Calculated properties

D022 TaPd3 [I4/mmm]; r²SCAN+SOC; energy of formation -0.5 eV/atom; vs measured: formation enthalpy -144.4 kJ/mol (direct synthesis calorimetry at 1473 K)
MgHfPtZn [P-42m]; PET-OMat-S (machine-learned potential); energy of formation -0.6 eV/atom
AgRa2ReO6 [Fm-3m]; DFT-HSE06; energy of formation -1.9 eV/atom
Mg2FeIr4Ge3 [P-4m2]; DFT-PBEsol; energy of formation -0.3 eV/atom
HgSe (mercuric selenide) [I4/mmm]; RPA@r²SCAN (remark: doubtful: it includes the strain energy of another functional's geometry); energy of formation 0.0 eV/atom; vs measured: HgSe (F-43m): formation enthalpy -10.4 kcal/mol, or -0.225 eV/atom (298 K)
W2TiTe6 [P-6m2]; MS1 (remark: doubtful: it includes the strain energy of another functional's geometry); energy of formation -0.2 eV/atom
AlAs [Cmcm]; DFT-PBEsol; energy of formation -0.2 eV/atom; vs measured: AlAs (cubic, F-43m): formation enthalpy -116.3 kJ/mol (298 K)
MoWFe2As4 [Pm]; DFT-HSE06; energy of formation -0.1 eV/atom
Zr3CuN [Cmcm]; DFT-HSE06; energy of formation -0.9 eV/atom
Ta10Si6C [P-31m]; vdW-DF-cx (remark: doubtful: it includes the strain energy of another functional's geometry); energy of formation -0.7 eV/atom
Fe2Ag3Ge [P63/mmc]; DFT-PBEsol; energy of formation 0.5 eV/atom
Cu3Te6BrCl2 [P1]; DFT (LDA) (remark: doubtful: it includes the strain energy of another functional's geometry); energy of formation -0.2 eV/atom
B6Sb [R-3m]; optB88-vdW; energy of formation 0.0 eV/atom
LaAuSbBi [Pmm2]; DFT-PBEsol; energy of formation -0.7 eV/atom
RhAl5Ir3 [Imm2]; DFT-PBEsol; energy of formation -0.7 eV/atom
KCd2F5 [Immm]; DFT-r2SCAN; energy of formation -2.6 eV/atom